Simulation summary

- 2H-tin disulfide in P-3m1, atomically thin sheet, 3 layers thick: r²SCAN+D3(BJ)-ATM electron affinity χ 5.16 eV; vs experimental value: SnS2 (P-3m1): electron affinity = 4.2 eV
- IGZO(11-20) slab in R3m, 6.6 Å thick layer: PBEsol electron affinity χ 4.79 eV
- AlScN2(11-20) slab in P3m1, 6.7 Å thick layer: PBE electron affinity χ 1.80 eV
- MoWS3Se in Cm, atomically thin sheet, 1-layer: LDA (remark: doubtful) electron affinity χ 4.44 eV
- Pt2PBr in R3m, atomically thin sheet, 2 layers thick: PBE+D3(BJ) (remark: doubtful) electron affinity χ 5.37 eV
- AlInPSb(11-20) slab in R3m, 10.7 Å thick layer: HSE06@PBE electron affinity χ 3.94 eV
- SnHf2S6 in C2/m, atomically thin sheet, 2 layers thick: r2SCAN electron affinity χ 5.54 eV
- zinc-blende GaP in F-43m, (110) surface, 11.6 Å film: HSE06@PBE electron affinity χ 4.00 eV; vs experimental value: electron affinity = 3.74 eV ((110) face, photoemission ionisation energy less the band gap)